Experimentally, BaZr0.5Sn0.5O3 (alloy, Pm-3m) has a band gap of 4.2 eV (UV-vis diffuse reflectance at room temperature). When tetragonal Ba2ZrSnO6 (space group P4/mmm, No. 123) is calculated with AM05, the theoretical smallest direct gap is 2.377 eV.

Experimentally, BaAlBO3F2 (P-62c) has an optical gap of 7.52 eV (UV absorption edge). When BaAlBO3F2 (space group P-62c) is calculated with revPBE, the theoretical smallest direct gap is 6.113 eV.